{"compound": "Ba2TiSnO6", "space_group": "Amm2, no. 38", "system": "+0.8% uniaxial strain along [001]", "method": "PET-MAD-S 1.6 (machine-learned potential)", "average volume per atom [Å³/atom]": 14}
{"compound": "pyrite-type PtSb2", "space_group": "Pa-3", "method": "GGA-PBEsol", "average volume per atom [Å³/atom]": 22, "lab value": "volume 22.28 Å³/atom (diffraction)"}
{"compound": "MgCdZnO3", "space_group": "Cm, no. 8", "system": "+0.5% biaxial strain in the (001) plane", "method": "r²SCAN", "average volume per atom [Å³/atom]": 13}
{"compound": "ordered NiGe0.5Si0.5", "space_group": "P21/m, no. 11", "system": "at 2 GPa", "method": "GGA-PBE", "average volume per atom [Å³/atom]": 13}